Calculated properties

SCAN+rVV10 run on NbLuS4 [C2/c] (remark: doubtful: it includes the strain energy of another functional's geometry) finished: heat of formation = -1.52 eV per atom
PBEsol run on Mg4Te3S [P-43m] finished: shear modulus (VRH average) = 12.78 GPa, isotropic Young's modulus in the Voigt–Reuss–Hill (VRH) scheme = 34.72 GPa, maximum phonon frequency at Γ (simulation cell) = 297.4 cm⁻¹, mixing enthalpy with respect to F-43m MgTe and F-43m MgS = 30.09 meV/atom, ν (Hill average) = 0.358, longitudinal wave velocity of the polycrystalline aggregate = 4.061 km/s
PBEsol run on Mg2GaPN4 [Pmn21], -0.8% biaxial strain in the (001) plane finished: low-frequency dielectric constant = 9.0
PBEsol run on Ba2ZrNbO6 [Fm-3m], at 2 GPa finished: resistivity ρ at 300 K = 14.1 μΩ-cm
PBEsol run on Al2TeSe4 [I4/m], (001) biaxial strain, ε = +1% finished: volume per atom = 25.5 Å3/atom
r2SCAN run on Rb2Li2MgZnSe4 [C222] finished: low-frequency dielectric constant = 8.9
HSE06 run on ZnMg3Cd2S6 [Cm] finished: volume per atom = 23.1 Å3/atom
r2SCAN run on Al2O3 (aluminum(III) oxide) [Cmc21] finished: volume per atom = 13.1 Å3/atom; vs expt.: Al2O3 (R-3c): volume 8.50 Å³/atom (diffraction)
HSE06 run on chalcopyrite BeGeAs2 finished: volume per atom = 19.7 Å3/atom
rVV10 run on VSn3S7Te [P3m1] finished: density of states within about 0.4 eV of the Fermi energy = 0.269 states/eV per atom, spin polarisation near the Fermi level = 61.62 %, shear modulus (VRH average) = 18.74 GPa, isotropic Young's modulus in the Voigt–Reuss–Hill (VRH) scheme = 47.84 GPa, c11 = 104.2 GPa, c12 = 35.65 GPa
WC run on Zn3PtSr2 [R-3m] (remark: doubtful: it includes the strain energy of another functional's geometry) finished: heat of formation = -0.40 eV per atom
r2SCAN+SOC run on Ta3Hf2N4 [P-3m1] finished: volume per atom = 11.9 Å3/atom